NiAg9 in P-6m2
functional: EAM (force field)
volume: 16.7 Å³/atom

Cu2PbO2 in C2/c
functional: WC
volume: 14.5 Å³/atom
expt.: volume = 15.08 Å³/atom (diffraction)

Cu2FeTiSe4 in I-42m
functional: r²SCAN
density: 5.173 g/cm³
mean distance to the nearest neighbour: 2.418 Å
lattice constant a: 5.645 Å
mean distance from the Ti site to its 4 nearest neighbours: 2.423 Å

BaCuO2 in Pmma
functional: r²SCAN
energy of formation: -1.80 eV/atom

WAs2 in I4/mmm
functional: vdW-DF-C09
energy of formation: 0.25 eV/atom

Fe3MnPtNi in P4mm, -2.25% equibiaxial strain in (001)
functional: PBEsol
remark: doubtful
density of states within about 0.2 eV of the Fermi level: 0.880 states/eV per atom
spin polarisation near the Fermi level: 2.73 %
largest spin moment on one atom: 2.578 μB
energy relative to the unstrained cell: 15.03 meV/atom
mean in-plane stress, positive in tension: -9.448 GPa

CsKNb2O6 in P4/mmm
functional: PBEsol
lowest optical phonon at the zone centre (negative if imaginary): -277.2 cm⁻¹
mean electronic relative permittivity: 7.123
long-wavelength refractive index (mean over directions): 2.669

AuNiPdSn in P3m1, -3% equibiaxial strain in (11-20)
functional: PBEsol
volume: 17.4 Å³/atom